First-principles data

HSE06+D3 gives trigonal INaO6Pb in P312, #149 a formation energy of -0.73 eV per atom.
r2SCAN+rVV10 gives CsCl-type barium telluride a net magnetic moment of 0.00 μB per atom.
r2SCAN ΔSCF with a full core hole predicts that the HO–Si–Si–H dimer under +1% strain has a Si 2p shift of the left atom of 0.80 eV.
r2SCAN+rVV10 gives monoclinic BiCa2I in C2/m, #12 a formation energy of -1.37 eV per atom.
the study of a defect (r2SCAN, against HSE06's band edges) gives a H interstitial defect (H_i) in orthorhombic LaLuS3 in Pnma, #62 a defect's formation energy in mid-gap, under the growth that favours it of 1.56 eV.
DFT-HSE06 predicts that rhombohedral Ag3Bi5Br12 in R3, #146 has a theoretical least direct gap of 2.26 eV.
DFT-r2SCAN predicts that B2 YZn in Pm-3m has a volume of 22.7 Å³ per atom. In experiments on it, the volume is 22.90 Å³/atom (diffraction).
r2SCAN+rVV10 predicts that K2Ag2Mg3Br10 in C2/m has a theoretical band gap of 2.97 eV.
DFT-HSE06 predicts that cubic La3S3Sb in P2_13, #198 has a theoretical least direct gap of 1.49 eV.
VASP (PBE, initial state) predicts that the HO–Si(O)(O)–Si–CCH surface dimer under −1% strain has a Si 2p shift of the left atom of 1.46 eV and a Si 2p shift of the right atom of 0.10 eV.
DFT-r2SCAN gives the (100) surface of La2MgGe2 in P4/mbm a surface energy of 1.07 J/m².
r2SCAN+rVV10 gives tetragonal AlLiO4Ti in P4_122, #91 a volume of 9.7 Å³ per atom.
DFT-r2SCAN gives orthorhombic Mo3NbReSn in Cmcm, #63 a volume of 17.5 Å³ per atom.
DFT-r2SCAN gives rhombohedral YAlO3 (yttrium orthoaluminate) in R-3c, #167 a static permittivity behind the polarons of 42.9 and a mean energy of the longitudinal polar phonons of 65 meV.
HSE (33% exact exchange) defect energies in mass action gives Cd/Se-codoped GaAs (23% AlAs, N_Cd = 10^18.65 cm⁻³, N_Se = 10^16.5 cm⁻³, T_growth = 400 °C, anion share = 0.42) (remark: in holes, at the solubility limit) a log10 of the doping limit per cm³ of 16.42.
DFT-PBE predicts that tetragonal CoKS2 in P4/nmm, #129 has a density of 3.00 g/cm³, an energy above competing phases of 119 meV/atom, a cohesive energy of 3.59 eV/atom and a states at Fermi level of 0.32 per eV per atom.
DFT-r2SCAN gives hexagonal ILu2Os2 in P-6m2, #187 a formation energy of -0.55 eV per atom.
DFT-PBE predicts that NbMo (B2) at Mo richness 0.49 has a mean surface energy of 2.47 J/m², a spread of the work function of 366 meV and a mean surface stress of 1.75 N/m.
DFT-r2SCAN gives the (001) surface of silicon after addition of 1 B and 2 Ga (geometry 187787) an energy from the start of -3.40 eV.
DFT-PBE predicts that K4Au7Ge2 in R-3m has a theoretical band gap of 0.00 eV.
r2SCAN+rVV10 predicts that orthorhombic CoLiN in Pmma, #51 has a net magnetic moment of 0.00 μB per atom.
DFT-r2SCAN predicts that LiBe4AlN4 in P-3m1 has a formation energy of -1.18 eV per atom.
r2SCAN+rVV10 predicts that orthorhombic TlCdCl3 (thallium cadmium chloride) in Pnma, #62 has a density of 5.46 g/cm³, an energy above competing phases of -30 meV/atom and a cohesive energy of 2.90 eV/atom. Measurements on TlCdCl3 (phase not stated) find a density of 5.31 g/cm³.
DFT-PBE predicts that AcTe in Fm-3m has a formation energy of -1.50 eV per atom.